Computed values

With rev-vdW-DF2, we obtain for CuS₂ [R3m, no. 160] a mean atomic volume of 19.9 A^3/atom. When CuS2 (P21) is measured, the volume is 15.46 Å³/atom (293 K, diffraction). With rev-vdW-DF2, we obtain for BiSe [I4/mmm, no. 139] a mean atomic volume of 30.3 A^3/atom. In the lab, BiSe (Fm-3m) shows a volume of 26.87 Å³/atom (diffraction). With r2SCAN+rVV10, we obtain for Mg3CdPo4 [P-3m1] a mean atomic volume of 28.9 A^3/atom. With DFT (r2SCAN), we obtain for CaSn3S4 [R-3m] a mean atomic volume of 24.5 A^3/atom. With DFT (r2SCAN), we obtain for GaZnLi₂ [P4̄3m, no. 215] a mean atomic volume of 14.5 A^3/atom. Calculations on BeY₆I₁₂ [P1̄, no. 2] with DFT (r2SCAN) yield a mean atomic volume of 39.8 A^3/atom. Calculations on half-Heusler IrNbGe with r2SCAN+rVV10 yield a mean atomic volume of 17.8 A^3/atom. In the lab, IrNbGe (Pnma) shows a volume of 15.52 Å³/atom (diffraction). Calculations on Sc4TaN5 [Immm] with DFT (r2SCAN) yield a mean atomic volume of 11.1 A^3/atom. With r2SCAN+rVV10, we obtain for ZnSiAs₂ [P4̄2c, no. 112] a mean atomic volume of 21.2 A^3/atom. Calculations on InKSb₄ [Pnma, no. 62] with HSEsol yield a mean atomic volume of 34.4 A^3/atom. With DFT (r2SCAN), we obtain for CuS [P4/nmm, no. 129] a mean atomic volume of 17.7 A^3/atom. In the lab, CuS (P63/mmc) shows a volume of 16.82 Å³/atom (55 K, diffraction). With r2SCAN+rVV10, we obtain for RhSbAs [P2₁/c, no. 14] a mean atomic volume of 19.5 A^3/atom. With DFT (r2SCAN), we obtain for CsSi₈H [P2/m, no. 10] a mean atomic volume of 21.5 A^3/atom. Calculations on AlSi₆As [P3m1, no. 156] with DFT (r2SCAN) yield a mean atomic volume of 20.8 A^3/atom. With DFT (r2SCAN), we obtain for TiInS₂ [P6₃/mmc, no. 194] a mean atomic volume of 20.8 A^3/atom. With DFT (r2SCAN), we obtain for NaGeB₆ [Cmcm, no. 63] a mean atomic volume of 9.7 A^3/atom.